Formula & Symmetry & System & measured & Method & Remark & Result \\
\hline
Zr5Ru & C2/m & (100) surface, 10.2 Å film & - & HSE06 & - & DOS within ~0.2 eV of E$_{F}$ 1.017 states/eV per atom \\
Ba$_{2}$ZnNAs & P2$_{1}$/m, monoclinic & (010) slab, 8.3-Å-thick slab & - & r2SCAN & - & ionization potential (IP) 2.9 eV \\
Nb$_{2}$Pt$_{2}$Ag$_{5}$Pd$_{3}$ & Cm, monoclinic & - & - & r2SCAN+rVV10+SOC & - & cell volume per atom 16 Å³/atom \\
Ag$_{3}$Zn$_{3}$Ga$_{2}$ & C2/m, monoclinic & - & - & r2SCAN & - & shortest interatomic distance d$_{min}$ 2.576 Å \\
bixbyite In2O3 & Ia-3 & Be substituting for In (site 2 of 2), 1 in 16 & - & r2SCAN & - & substitutional energy 1.7 eV \\
EuC2 & I4/mmm & (100) surface, 5.7 Å film & - & r2SCAN & - & WF 3.1 eV \\
Fe$_{3}$Pt$_{2}$Ni & P4/mmm, tetragonal & - & - & EAM (force field) & - & bulk modulus K 154 GPa \\
La2Pt4SnSi3 & C222 & - & - & r2SCAN & - & cell parameter a 6.155 Å; cell parameter along the b axis 6.194 Å; c 10.15 Å \\
Hf$_{2}$TaS$_{5}$Te & P3m1, trigonal & Ti$_\text{Hf}$ defect (6-fold site), substituted fraction x = 1/8 & - & r2SCAN+D3(BJ) & doubtful & DOS within ~0.4 eV of E$_{F}$ 0.362 states/eV per atom \\
Mo$_{2}$Cr$_{3}$C$_{2}$ & C2/m, monoclinic & - & - & OFR2 & - & formation enthalpy -0.1 eV per atom \\
NaNbO$_{3}$ & R3c, rhombohedral & Pb$_\text{Na}$ defect, substituted fraction x = 1/8 & - & r2SCAN & doubtful & substitutional energy 2.7 eV \\
PrCoGe$_{3}$ & I4mm, tetragonal & - & - & HSE06 & - & net spin moment 0.4 μ_B/atom \\
EuCa$_{2}$SnPb$_{3}$ & C2/c, monoclinic & - & - & r2SCAN & - & net spin moment 1.0 μ_B/atom \\
TiPd & P4/mmm, tetragonal & (110) slab, 9.9-Å-thick slab & - & SCAN+rVV10 & - & DOS within ~0.2 eV of E$_{F}$ 1.453 states/eV per atom \\
Cd$_{2}$Zn$_{2}$Se$_{3}$Te & R3m, rhombohedral & (11-20) slab, 6.3-Å-thick slab & - & HSE06 & - & theoretical band gap E$_{g}$ 2.4 eV \\
CsBeBr$_{3}$ & Cmc2$_{1}$, orthorhombic & (010) slab, 7.1-Å-thick slab & - & PBEsol & - & theoretical band gap E$_{g}$ 4.7 eV \\
Cu$_{2}$GaFeS$_{4}$ & C2, monoclinic & - & - & r2SCAN & - & DOS within ~0.4 eV of E$_{F}$ 0.307 states/eV per atom; spin polarization near E$_{F}$ -25.63 %; largest atomic spin magnetic moment 3.613 μ_B \\
Cd$_{2}$SeTe & Cm, monoclinic & - & - & bond-order (force field) & - & cell volume per atom 31 Å³/atom \\
RuCo$_{2}$Cu & I-4m2, tetragonal & - & - & r2SCAN & - & cell parameter a 3.656 Å; c 7.230 Å \\
MgWO$_{4}$ & C2/c, monoclinic & sheet, 1L & MgWO4 (P2/c): optical gap = 4.17 eV (at an unstated temperature, by ultraviolet–visible spectroscopy, on a sample made by solid-state reaction) & OFR2 & - & theoretical lowest direct band-gap energy E$_{dir}$ 4.261 eV \\
Hg$_{2}$ZnTe$_{3}$ & P3m1, trigonal & (11-20) slab, 6.7-Å-thick slab & - & PBEsol & - & surface energy per unit area 0.2 J/m² \\
Ti$_{5}$TaN$_{6}$ & C2/m, monoclinic & (010) slab, 4.5-Å-thick slab & - & vdW-DF-cx & - & WF 3.0 eV \\
InAl$_{3}$P$_{3}$Sb & R3m, rhombohedral & (11-20) slab, 6.1-Å-thick slab & - & LDA & - & ionization potential (IP) 5.3 eV \\
MgNi2Al & P4/mmm & - & - & PBEsol & - & theoretical band gap E$_{g}$ 0.0 eV \\